First-principles data

an estimate of Ce³⁺'s light (PBEsol ΔSCF and a learned potential's force constants) predicts that Gd2O2(CN2) [P-3m1] has a predicted Stokes shift ΔS of the Ce³⁺ activator of 0.22 eV and an estimated bandwidth of each component of the Ce³⁺ emission doublet at 300 K of 192 meV.
PBE0 gives Hf2RbSb3O12 [R-3c, No. 167] a formation energy per atom of -2.07 eV atom⁻¹.